Simulation summary

Calculations on Y2Ni12Si7 [P-6] with r²SCAN yield a cell volume per atom of 12.6 Å3/atom.
Calculations on SSe2Zr [P2_1/m] with optB86b-vdW yield a cell volume per atom of 22.5 Å3/atom.
Calculations on GaHSiSr [P3m1] with r²SCAN yield a cell volume per atom of 18.7 Å3/atom. When GaHSiSr (P3m1) is measured, the volume is 19.00 Å³/atom (diffraction).
Calculations on Ag16Cd7Ge8RhSe24Te8 [P1] with r2SCAN+rVV10 yield a cell volume per atom of 26.9 Å3/atom.
Calculations on Bi12CoO20 (bismuth cobalt oxide) [I23] with r²SCAN yield a cell volume per atom of 16.0 Å3/atom.
Calculations on Cd2AuAlS4 (cadmium gold aluminum sulfide) [Fmm2] with r²SCAN yield a cell volume per atom of 23.4 Å3/atom.
Calculations on zinc-blende BeS with r²SCAN yield a cell volume per atom of 14.4 Å3/atom.
Calculations on Sc9In3O2 [P-3m1] with r²SCAN yield a cell volume per atom of 19.1 Å3/atom.
Calculations on the Fe-Ni compound Fe4Ni5 [I4/mmm] with r²SCAN yield a cell volume per atom of 11.2 Å3/atom.
With r²SCAN, we obtain for the Hf-Ru-Ga compound HfRu3Ga2 [P-3m1] a cell volume per atom of 14.6 Å3/atom.
Calculations on I16LaO80Pr15 [C2] with r²SCAN yield a cell volume per atom of 14.9 Å3/atom.
With r²SCAN, we obtain for the Ba-Pt-Ga compound Ba3PtGa2 [Pnma] a cell volume per atom of 34.7 Å3/atom.
With r2SCAN+rVV10, we obtain for A15 Mo3Si [Pm-3n] a cell volume per atom of 14.5 Å3/atom. In the lab, it shows a volume of 14.58 Å³/atom (diffraction).
With r²SCAN, we obtain for the Sr-Ni-Bi compound Sr5Ni2Bi [I4/mcm] a cell volume per atom of 33.2 Å3/atom.
With r²SCAN, we obtain for As2BaO8Pt [C2/m] a cell volume per atom of 14.5 Å3/atom.
Calculations on the Zr-Au compound Zr2Au3 [P4/nmm] with r2SCAN+rVV10 yield a cell volume per atom of 19.0 Å3/atom.
Calculations on the Au-Zn-Ga compound Au2ZnGa2 [P-3m1] with r²SCAN yield a cell volume per atom of 17.8 Å3/atom.
Calculations on Ni2Pd [Immm] with r²SCAN yield a cell volume per atom of 12.2 Å3/atom.
Calculations on Hg4Se3Te [Pmm2] with HSE06+D3 yield a cell volume per atom of 29.5 Å3/atom.
Calculations on Ag4CdGe2S7 [Cc] with r2SCAN+rVV10 yield a cell volume per atom of 22.2 Å3/atom. In experiments on it, the volume is 22.37 Å³/atom (diffraction).
Calculations on TmCrO3 (thulium chromium oxide) [Pnma] with r2SCAN+U yield a cell volume per atom of 10.6 Å3/atom.
Calculations on MgZn7Sn16O40 [Fmm2] with r2SCANh yield a cell volume per atom of 12.9 Å3/atom.
Calculations on C2F6O6S2Zn [R-3] with r2SCAN+rVV10 yield a cell volume per atom of 12.3 Å3/atom.
With r²SCAN, we obtain for Sc3SiS2 [P-3m1] a cell volume per atom of 18.8 Å3/atom.
Calculations on PuNbO4 (plutonium niobium oxide) [C2/c] with r²SCAN yield a cell volume per atom of 13.1 Å3/atom.
Calculations on MgCuAs (magnesium copper arsenide) [P4/nmm] with r²SCAN yield a cell volume per atom of 16.4 Å3/atom. Experimentally, it has a volume of 16.31 Å³/atom (diffraction).
With r2SCAN+rVV10, we obtain for the Fe-In compound FeIn3 [P4_2/mnm] a cell volume per atom of 21.4 Å3/atom.
With HSE06, we obtain for O11Se2V2 [C2/c] a cell volume per atom of 13.7 Å3/atom.
Calculations on Hg2Se2TeZn [Cmc2_1] with r2SCAN+rVV10 yield a cell volume per atom of 28.5 Å3/atom.
With r²SCAN, we obtain for BeZnGe2As4 [I-42m] a cell volume per atom of 21.1 Å3/atom.
With r²SCAN, we obtain for NaTbP2S6 [P-1] a cell volume per atom of 22.8 Å3/atom.
With r²SCAN, we obtain for Sc2Ni6Si (scandium nickel silicide) [C2/m] a cell volume per atom of 12.6 Å3/atom.